{"compound": "MnTe", "space_group": "P63/mmc", "system": "at 4 GPa", "method": "PBE", "remark": "doubtful", "near-Fermi-level density of states (DOS, window half-width ≈ 0.2 eV) [states/eV per atom]": 0.457}
{"compound": "PbSb2Te4", "space_group": "I-4m2", "method": "MACE-MPA-0 (machine-learned potential)", "frequency of the lowest Γ-point optical mode (negative values denote imaginary frequencies) [cm-1]": -104.1}
{"compound": "alpha-MoSi2", "space_group": "I4/mmm", "system": "at 6 GPa", "method": "PET-OMAD-S (machine-learned potential)", "frequency of the lowest Γ-point optical mode (negative values denote imaginary frequencies) [cm-1]": 290.6}
{"compound": "MoSSe", "system": "atomically thin sheet, +2% biaxial strain in its plane", "method": "PBE", "frequency of the lowest Γ-point optical mode (negative values denote imaginary frequencies) [cm-1]": 196.6}
{"compound": "TiNi15Al4", "space_group": "P4/mmm", "system": "+1.5% biaxial strain in the (110) plane, other dimensions held", "method": "EAM (force field)", "strain energy per atom [meV per atom]": 4.288, "mean in-plane stress σ_∥ (positive = tensile) [GPa]": 3.543}
{"compound": "Au3Pd3In2Sn", "space_group": "P3m1", "method": "PBE", "volume [Å³/atom]": 19.5}
{"compound": "CdBeSeTe", "space_group": "P3m1", "method": "HSE06", "computed lowest direct bandgap [eV]": 2.087}
{"compound": "TaNbN", "space_group": "Cm", "system": "-1.6% biaxial strain in the (001) plane", "method": "PBE", "computed band-gap energy [eV]": 0.00}
{"compound": "ordered Mg0.75Cd0.25O", "space_group": "Cm", "system": "at 6 GPa", "method": "LDA", "m_e* [mₑ]": 0.29}
{"compound": "SnCuO2", "space_group": "P4mm", "method": "PBEsol", "near-Fermi-level density of states (DOS, window half-width ≈ 0.2 eV) [states/eV per atom]": 0.476, "average v_F [10⁵ m/s]": 3.082}
{"compound": "WVO4", "space_group": "I-4m2", "method": "r2SCAN", "remark": "doubtful: it includes the strain energy of another functional's geometry", "formation energy from the elements [eV per atom]": -2.26}
{"compound": "HfZrN2F2", "space_group": "P-4m2", "method": "PET-MAD-S 1.6 (machine-learned potential)", "frequency of the lowest Γ-point optical mode (negative values denote imaginary frequencies) [cm-1]": 83.48}
{"compound": "In2GaAlO6", "space_group": "R3", "method": "PBE+D3", "volume [Å³/atom]": 11.2}
{"compound": "RuTi", "space_group": "Pm-3m", "system": "on the lattice of RuZr", "method": "LDA", "remark": "without LO-TO splitting", "highest-frequency Γ mode without LO–TO splitting [cm-1]": 134}
{"compound": "InGaAl5As7", "space_group": "Cm", "system": "-2% uniaxial strain along [010]", "method": "vdW-DF-C09", "computed band-gap energy [eV]": 1.07}
{"compound": "Ge3Br2I4", "space_group": "P-3m1", "system": "+1% biaxial strain in the (0001) plane", "method": "rev-vdW-DF2", "volume [Å³/atom]": 34.2}
{"compound": "Sc3InAl2N6", "space_group": "Cm", "method": "PBE", "computed band-gap energy [eV]": 1.20}
{"compound": "V2WTa", "space_group": "Fm-3m", "method": "PBE", "computed band-gap energy [eV]": 0.00}
{"compound": "GeSi5", "space_group": "P3m1", "system": "+1.5% biaxial strain in the (0001) plane", "method": "PBEsol", "unit-cell parameter a [Å]": 3.926, "length of lattice vector c [Å]": 9.408, "density ρ [g/cm^3]": 2.817, "⟨d_NN⟩ [Å]": 2.368, "d_min(Ge–first shell) [Å]": 2.403, "longest Ge–X distance (X = first-shell neighbor) [Å]": 2.404}
{"compound": "PtNiGeSi", "space_group": "Pm", "method": "PBE", "d_min(Pt–first shell) [Å]": 2.459, "longest Pt–X distance (X = first-shell neighbor) [Å]": 3.087}
{"compound": "SnFeGe", "space_group": "Ima2", "system": "no spin", "method": "PBEsol", "volume [Å³/atom]": 15.7}
{"compound": "orthorhombic NiGe", "space_group": "Pnma", "method": "PBEsol", "unit-cell parameter a [Å]": 5.321, "b [Å]": 3.439, "length of lattice vector c [Å]": 5.736, "density ρ [g/cm^3]": 8.311, "⟨d_NN⟩ [Å]": 2.324, "d_min(Ni–first shell) [Å]": 2.324, "measured": "a = 5.4, b = 3.45, c = 5.85 Å (powder, X-ray diffraction, on the paper's own axes)"}
{"compound": "zinc blende cadmium telluride", "system": "-1% uniaxial strain along [111]", "method": "WC", "computed band-gap energy [eV]": 0.58, "measured": "unstrained CdTe (F-43m): band gap = 1.56 eV (bulk)"}
{"compound": "thortveitite-type indium disilicate", "system": "+1% biaxial strain in the (001) plane", "method": "PBEsol", "longest In–X distance (X = first-shell neighbor) [Å]": 2.263, "strain along the (001) plane normal [%]": -1.101}
{"compound": "PbFeBO4", "space_group": "Pnma", "method": "PBE+U", "formation energy from the elements [eV per atom]": -2.10}
{"compound": "B2 thallium(I) chloride", "method": "PBEsol", "remark": "without LO-TO splitting", "highest-frequency Γ mode without LO–TO splitting [cm-1]": 53, "measured": "zone-centre TO phonon = 64 cm⁻¹ (far-infrared spectroscopy)"}
{"compound": "Sb3V3N8", "space_group": "Pm", "method": "rev-vdW-DF2", "remark": "doubtful: it includes the strain energy of another functional's geometry", "formation energy from the elements [eV per atom]": -0.18}
{"compound": "Pb3Ge3WO12", "space_group": "R3", "system": "+2% biaxial strain in the (0001) plane", "method": "PBE", "m_e* [mₑ]": 2.30}
{"compound": "Pb4Sn2Se4TeS", "space_group": "Amm2", "method": "r2SCAN", "remark": "doubtful: the gap is so narrow that the bands may be crossed or inverted", "computed lowest direct bandgap [eV]": 0.099}
{"compound": "α-MgCl2", "space_group": "R-3m", "system": "+2% biaxial strain in the (0001) plane", "method": "GW (G₀W₀@PBE)", "computed lowest direct bandgap [eV]": 7.846, "measured": "unstrained MgCl2 (R-3m): band gap = 9.2 eV"}
{"compound": "In2GaAl2P5", "space_group": "R3m", "method": "PET-MAD-S 1.6+D3(BJ) (machine-learned potential)", "elastic stiffness constant C44 [GPa]": 34.85}
{"compound": "CdSnS2", "space_group": "P4/mmm", "method": "PBEsol", "frequency of the lowest Γ-point optical mode (negative values denote imaginary frequencies) [cm-1]": 51.29}